Task: estimate the r2SCAN+rVV10 result for Li2Mn3Zn2As4 (I-42m).
Answer: volume 18.6 Å³/atom

Q: What does rev-vdW-DF2 give for Mg(OH)2·H2O (P1, #1)?
A: The volume is 7.9 Å³/atom.

Q: What does r²SCAN give for Ba7Ta6S21 (C2/c)?
A: The volume is 24.6 Å³/atom.

Experiment gives K3HS2O8 (C2/c) a volume of 14.21 Å³/atom (293 K, diffraction).
Task: estimate the r²SCAN result for K3HS2O8 (C2/c, #15).
Answer: volume 14.1 Å³/atom